First-principles data

[PBEsol] Co₅NiIn₂ (I4/mmm): ρ_calc = 9.640 g cm⁻³, mean nearest-neighbour (NN) spacing = 2.589 angstrom, lattice parameter a = 5.177 angstrom, unit cell dimension c = 7.494 angstrom, mean Ni–neighbor distance (12 nearest neighbors) = 2.609 angstrom, mean Co–neighbor distance (12 nearest neighbors) = 2.609 angstrom
[r2SCAN] Ti₃Ir₂NiGa₂Si (Amm2): ρ_calc = 9.745 g cm⁻³, mean nearest-neighbour (NN) spacing = 2.510 angstrom, lattice parameter a = 2.977 angstrom, b lattice parameter = 12.20 angstrom, unit cell dimension c = 7.079 angstrom, mean Ga–neighbor distance (12 nearest neighbors) = 2.762 angstrom
[r2SCAN] V₅Ru (Cmmm): ρ_calc = 7.453 g cm⁻³, mean nearest-neighbour (NN) spacing = 2.555 angstrom, lattice parameter a = 4.264 angstrom, b lattice parameter = 12.53 angstrom, unit cell dimension c = 2.967 angstrom, mean V–neighbor distance (8 nearest neighbors) = 2.579 angstrom
[r2SCAN] Hf₂Nb₂CoNiGe₄ (Cm): ρ_calc = 10.11 g cm⁻³, mean nearest-neighbour (NN) spacing = 2.444 angstrom, lattice parameter a = 9.552 angstrom, b lattice parameter = 3.920 angstrom, unit cell dimension c = 9.430 angstrom, angle between the a and c axes of the conventional cell = 117.7 degrees
[r2SCAN] BaMg6Ag2Au2 (Amm2): ρ_calc = 6.096 g cm⁻³, mean nearest-neighbour (NN) spacing = 2.847 angstrom, lattice parameter a = 4.453 angstrom, b lattice parameter = 7.948 angstrom, unit cell dimension c = 13.74 angstrom, mean Ag–neighbor distance (8 nearest neighbors) = 2.905 angstrom
[PBEsol] La₂Cu₂SO₃ (R3̄m): ρ_calc = 4.836 g cm⁻³, mean nearest-neighbour (NN) spacing = 2.049 angstrom, lattice parameter a = 8.047 angstrom, unit cell dimension c = 17.82 angstrom, mean O NN distance = 1.869 angstrom, mean S NN distance = 1.918 angstrom
[HSE06] Mg6Hg4SeSTe8 (Pm): ρ_calc = 5.309 g cm⁻³, mean nearest-neighbour (NN) spacing = 2.735 angstrom, lattice parameter a = 7.812 angstrom, b lattice parameter = 4.531 angstrom, unit cell dimension c = 18.56 angstrom, angle between the a and c axes of the conventional cell = 97.91 degrees
[r2SCAN] BaSrCaLaTe₄ (P2/m): ρ_calc = 5.187 g cm⁻³, mean nearest-neighbour (NN) spacing = 3.261 angstrom, lattice parameter a = 8.113 angstrom, b lattice parameter = 4.669 angstrom, unit cell dimension c = 8.185 angstrom, angle between the a and c axes of the conventional cell = 109.3 degrees
[r2SCAN] PdPtNi₆B₄ (Amm2): ρ_calc = 10.18 g cm⁻³, mean nearest-neighbour (NN) spacing = 2.145 angstrom, lattice parameter a = 4.410 angstrom, b lattice parameter = 7.193 angstrom, unit cell dimension c = 7.169 angstrom, mean Pd–neighbor distance (15 nearest neighbors) = 2.539 angstrom
[r2SCAN] CuNi2In (Cmcm): ρ_calc = 9.471 g cm⁻³, mean nearest-neighbour (NN) spacing = 2.529 angstrom, lattice parameter a = 5.415 angstrom, b lattice parameter = 9.017 angstrom, unit cell dimension c = 4.248 angstrom, mean Cu–neighbor distance (12 nearest neighbors) = 2.632 angstrom
[r2SCAN] β-Mn2V2O7 (C2/m): ρ_calc = 3.946 g cm⁻³, mean nearest-neighbour (NN) spacing = 1.789 angstrom, lattice parameter a = 6.419 angstrom, b lattice parameter = 8.693 angstrom, unit cell dimension c = 4.997 angstrom, angle between the a and c axes of the conventional cell = 102.2 degrees [measured: density = 3.79 g/cm³ (thortveitite type, pycnometry), a = 6.713, b = 8.725, c = 4.969 Å (beta, monoclinic, diffraction, on the paper's own axes)]
[r2SCAN] In₃AlSbP₂As (Ima2): ρ_calc = 4.818 g cm⁻³, mean nearest-neighbour (NN) spacing = 2.545 angstrom, lattice parameter a = 8.472 angstrom, b lattice parameter = 8.527 angstrom, unit cell dimension c = 12.03 angstrom, mean P–neighbor distance (4 nearest neighbors) = 2.550 angstrom